First-principles data

Task: estimate the G₀W₀@r²SCAN result for rhombohedral C60 polymer (C).
Answer: calculated direct QP gap (G₀W₀+SOC) 1.81 eV and calculated ΔEg (direct minus fundamental, SOC-corrected G0W0) 0.09 eV

Q: What does Slack's formula on r²SCAN's elastic constants give for HfS2 [No. 62]?
A: The κ_lat at 300 K from Slack's equation is 1.3 W/mK.

Q: What does r2SCAN give for MnPt2Se6 [No. 162]?
A: The modulus of rigidity (G) is 16 GPa and the modulus of elasticity is 40 GPa.

Task: estimate the HSE06 result for CdSiSb2 [I-42d].
Answer: HSE06 Fermi surface complexity factor for electrons 0.9, me* (HSE06, lightest direction) 0.06 m0, effective mass m* of electrons along the axis of largest mass from the HSE06 hybrid functional 0.07 m0, minimum same-k energy spacing from the lowest conduction band to the next near the conduction band minimum in HSE06 0.04 eV, assured electron Fermi-surface complexity factor Nv*K* at the HSE06 level 0.9 and assured electron DOS mass mde calculated with the HSE06 hybrid functional 0.06 m0

Q: What does r2SCAN give for the (310) surface of spinel MnCr2S4 [Fd-3m] (remark: may be polar)?
A: The γ_surf is 0.93 J m⁻².

Q: What does r²SCAN+rVV10 give for the (33-1) facet of Mg2CdTe3 [No. 9]?
A: The γ_surf is 0.44 J m⁻².

Q: What does r2SCAN give for ScTi2Al5 [No. 139]?
A: The total magnetic moment per atom is 0.00 μB/atom.

Q: What does r²SCAN+rVV10 give for chalcopyrite CuAlTe2?
A: The lattice thermal conductivity along the a axis at 300 K from the Boltzmann transport equation with r2SCAN is 11.14 W/mK, the κL along b at 300 K (r2SCAN, phonon BTE) is 11.14 W/mK, the lattice thermal conductivity along the c axis at 300 K (BTE, r2SCAN) is 10.71 W/mK, the Λ at κ_cum/κL = 0.5 (r2SCAN phonon BTE, 300 K) is 198.8 nm, the direction-averaged phonon thermal conductivity of the isotopically pure crystal at 300 K from the Boltzmann transport equation with r2SCAN is 11.26 W/mK and the four-phonon scattering fraction for heat-carrying modes at 300 K from the Boltzmann transport equation with r2SCAN is 16.7 %.
Experiment gives it a thermal conductivity of 0.032 W/(cm K) (chalcopyrite).

Task: estimate the r²SCAN+DMFT at 600 K with a fixed double counting, paramagnetic, with an assumed rate for phonons result for HfFeGe [No. 189].
Answer: DMFT resistivity at 600 K 184 uOhm cm

Task: estimate the r2SCAN result for rock-salt MgS.
Answer: ρ_calc 2.67 g/cm³, ΔE vs. competing phases -843 meV per atom and atomisation energy per atom 4.00 eV per atom
In experiments on it, the density is 2.68 g/cm³ (cubic, theoretical density) and the cohesive energy is 185 kcal/mol, or 4.01 eV per atom (six-coordinate structure).

Q: What does r2SCAN give for TaNiGe [No. 62]?
A: The mean atomic volume is 14.0 Å^3/atom.

Q: What does r2SCAN give for RuAs4 [C2221]?
A: The mean atomic volume is 18.9 Å^3/atom.

Q: What does r²SCAN+U give for NdVO3 [P21/m]?
A: The mean atomic volume is 11.9 Å^3/atom.
As measured, NdVO3 (Pm-3m) has a volume of 11.77 Å³/atom (diffraction).

Task: estimate the Boltzmann equation in the hybrid HSE06 result for weberite-type Ca2Sb2O7.
Answer: coherence fraction κC/κL at 300 K (HSE06, BTE) 24.00 %, lattice thermal conductivity anisotropy ratio κ_max/κ_min at 300 K (BTE, HSE06) 1.36, lattice contribution to the thermal conductivity at 300 K, minimized over direction (Boltzmann equation, HSE06 hybrid functional) 2.41 W/mK, mean relative phonon linewidth at 300 K (BTE, HSE06) 4.80 % and HSE06 lattice thermal conductivity κ_lat at 300 K, averaged over x, y and z 2.81 W/mK

Task: estimate the r²SCAN+U result for Cs2Fe2ZrMo6O24 [P-1].
Answer: enthalpy of formation -2.14 eV per atom

Q: What does r2SCAN give for CaCu6Ge2 [P4/mmm]?
A: The ρ_calc is 7.10 g/cm³, the ΔE vs. competing phases is 48 meV per atom, the atomisation energy per atom is 3.87 eV per atom and the electronic density of states at the Fermi level N(EF) is 0.28 per eV per atom.